At the r2SCAN+rVV10 level, rhombohedral RbCaCl3 (space group R-3c, rhombohedral) shows a magnetic moment per atom of 0.00 μB/atom.
According to r2SCAN+rVV10, rhombohedral Bi2Sn3Te2S4 (space group R-3m, rhombohedral) has a shear modulus of elasticity of 23 GPa and an elastic modulus (E) of 58 GPa.
At the r2SCANh level, double perovskite Ca2InTaO6 shows a calculated bandgap energy of 5.54 eV.
At the ensemble Monte Carlo (on r2SCAN's valleys corrected by HSE06) level, orthorhombic ZnInAsTe (space group Pmn21, orthorhombic) (bands: hse06, direction: fastest, kelvin: 300, field: 100, length: 50) shows a maximum of the electron velocity–field curve of 1.96 10⁷ cm/s, an electric field to reach 90% of the maximum electron drift velocity of 5.1 kV/cm, a threshold field Eth for peak electron velocity of 6.8 kV/cm, a (v_peak − vd(2E_peak))/v_peak for electrons of 34 %, an electron drift velocity vd at E = 100 kV/cm of 0.60 10⁷ cm/s and an average carrier energy for electrons under a 100 kV/cm applied field of 1.138 eV.
At the r2SCAN, from the elastic constants level, rhombohedral Cu2CdSn3S8 (space group R-3m, rhombohedral) shows a longitudinal sound velocity vl (polycrystalline average) of 4.39 km/s, a transverse elastic wave velocity vt of the polycrystalline material of 2.35 km/s and a Debye temperature θD calculated from elastic constants of 263 K.
At the r2SCAN+rVV10 level, tetragonal LiSn4Se5 (space group I4/m, tetragonal) shows a mean atomic volume of 25.0 Å3/atom.
At the HSE level, tetragonal Hf3SiO8 (space group I-42m, tetragonal) shows a calculated smallest direct gap of 6.60 eV.
At the r2SCAN, from the optical spectrum level, orthorhombic Ni3Cu5 (space group Cmmm, orthorhombic) shows an intraband plasma energy ħω_p of 4.85 eV.
At the r2SCAN+DMFT at 600 K with a fixed double counting, paramagnetic, with an assumed rate for phonons level, tetragonal MnGa2 (space group P4/mmm, tetragonal) shows a DMFT-calculated specific electrical resistance at 600 K of 137 micro-ohm cm and a thermopower S (DMFT, PM phase, 600 K) of -16 μV/K.
According to r²SCAN, rhombohedral Ba2NdSbO6 (space group R-3, rhombohedral) (remark: 4f moments left out) has a magnetic moment per atom of 0.00 μB/atom.
At the r²SCAN level, tetragonal Mn2TeO6 (space group P42/mnm, tetragonal) shows a mean atomic volume of 10.8 Å3/atom.
According to Boltzmann equation in r2SCAN, monoclinic Cu2MgSiSe3S (space group Cm, monoclinic) has a BTE-calculated mean phonon thermal conductivity κph at 300 K using the r²SCAN functional of 4.60 W/mK, a 300 K lattice thermal conductivity (LTC) in the lowest-κ direction from r2SCAN Boltzmann transport calculations of 4.37 W/mK, a ratio of maximum to minimum directional lattice thermal conductivity at 300 K from the Boltzmann transport equation with the r2SCAN functional of 1.13, an average relative linewidth ⟨Γ/ω⟩ at 300 K from the r2SCAN phonon Boltzmann equation of 2.52 % and a relative coherence contribution to the lattice thermal conductivity at 300 K (BTE, r2SCAN) of 2.28 %.
According to r2SCAN+U, cubic Cs2TlFeF6 (space group Fm-3m, cubic) has a ρ_calc of 5.41 g cm⁻³ and a formation energy with respect to competing phases of -15 meV per atom.
At the r²SCAN level, monoclinic Na2AuZn (space group C2/m, monoclinic) shows a compression modulus of 30 GPa.
At the r²SCAN level, Ca3Si2O7 (space group Ima2) shows an ε∞ (r2SCAN) of 2.81.
According to r²SCAN, alpha-MoSi2 (space group I4/mmm) has an electrical resistivity of a square nanowire 8 nm wide at 300 K (r2SCAN, with any SOC correction) of 26.6 micro-ohm cm, an electron transport relaxation time τtr at 300 K (Drude model, r2SCAN, incl. any SOC correction) of 63.0 fs, a phonon-limited resistivity at 77 K from the Ziman formula (r2SCAN, including any spin-orbit correction) of 1.03 micro-ohm cm, an unscreened plasma frequency ωp from the r²SCAN functional of 2.31 eV, a relative increase in electron-phonon resistivity with temperature at 300 K in r²SCAN (spin-orbit correction included, if any) of 0.433 % per K and a ratio of worst-direction to best-direction resistivity in r2SCAN, after any SOC correction of 1.44.
At the HSE level, monoclinic Mg4Nb2O9 (space group P21/c, monoclinic) shows a calculated smallest direct gap of 5.14 eV, a calculated band gap in the presence of spin-orbit coupling of 5.10 eV, a ρ_calc of 4.51 g cm⁻³ and a formation energy with respect to competing phases of 80 meV per atom.
According to r2SCAN+rVV10, monoclinic LiBi4Nb3O14 (space group C2/c, monoclinic) has a formation energy from the elements of -2.25 eV/atom.
At the r²SCAN level, tetragonal Ba2OTe (space group P4/nmm, tetragonal) shows a mean atomic volume of 32.4 Å3/atom. In the lab, it shows a volume of 31.49 Å³/atom (200 K, diffraction).
At the r²SCAN level, monoclinic Co3In2O8 (space group C2/m, monoclinic) shows a compression modulus of 203 GPa.
At the r²SCAN level, the orthorhombic VMn2B4 (015) surface (space group Immm, orthorhombic) shows a workfunction of 4.56 eV.
At the r2SCAN+rVV10 level, cubic Cu4TiTe4 (space group P-43m, cubic) shows a formation energy from the elements of -0.32 eV/atom.
According to r2SCAN+rVV10, Pb3SnTe4 (space group R3m) has a magnetic moment per atom of 0.00 μB/atom.
At the r²SCAN level, orthorhombic Sc4SbS2 (space group Cmcm, orthorhombic) shows a mean atomic volume of 20.4 Å3/atom.
At the r2SCAN+rVV10 level, the orthorhombic Zn2PtO4 (101) surface (space group Imma, orthorhombic) shows an E_vac − E_VBM of 4.51 eV.
According to HSEsol, trigonal La2SeS2 (space group P-3m1, trigonal) has a calculated bandgap energy of 2.86 eV.
According to Boltzmann equation in r2SCAN+rVV10, orthorhombic MgHgSe2 (space group Pmn21, orthorhombic) has a relative coherence contribution to the lattice thermal conductivity at 300 K (BTE, r2SCAN) of 14.00 %, a ratio of maximum to minimum directional lattice thermal conductivity at 300 K from the Boltzmann transport equation with the r2SCAN functional of 2.47, a 300 K lattice thermal conductivity (LTC) in the lowest-κ direction from r2SCAN Boltzmann transport calculations of 0.43 W/mK, an average relative linewidth ⟨Γ/ω⟩ at 300 K from the r2SCAN phonon Boltzmann equation of 6.10 % and a BTE-calculated mean phonon thermal conductivity κph at 300 K using the r²SCAN functional of 0.74 W/mK.
According to Meep, on r2SCAN, CaMg8Cu4 (space group I4/mmm) has a wire-grid polarisation extinction ratio for 193 nm light of 0.7 dB and a wire-grid polarizer transmittance at 193 nm of 20 %.
At the the Boltzmann equation for a metal (on r2SCAN's electron-phonon coupling, with PBEsol's spin-orbit correction) level, tetragonal Ta2Ga3Al3 (space group P-4m2, tetragonal) shows an electron mean free path λ at 300 K (r2SCAN, with any SOC correction) of 24.1 nm, an intrinsic (phonon-limited) resistivity ρ at 300 K of 37.09 micro-ohm cm, an electrical resistivity of a square nanowire 8 nm wide at 300 K (r2SCAN, with any SOC correction) of 134.4 micro-ohm cm, an electron transport relaxation time τtr at 300 K (Drude model, r2SCAN, incl. any SOC correction) of 48.4 fs, a ratio of worst-direction to best-direction resistivity in r2SCAN, after any SOC correction of 1.55 and an electrical resistivity due to phonon scattering at 300 K in the direction of highest conductivity (r²SCAN plus any spin-orbit coupling correction) of 32.71 micro-ohm cm.
According to perturbation theory (r2SCAN), rhombohedral Cd5SeS4 (space group R3m, rhombohedral) has an ion-clamped dielectric constant passed to AMSET of 5.7.
According to HSE, monoclinic Na3Ti2Si2O8(PO4) (space group Cc, monoclinic) has a mean atomic volume of 12.1 Å3/atom.
At the r2SCAN+rVV10 level, tetragonal LaBi2O4Cl (space group P4/mmm, tetragonal) shows a ρ_calc of 7.76 g cm⁻³, a formation energy with respect to competing phases of -40 meV per atom and an E_coh of 5.00 eV/atom.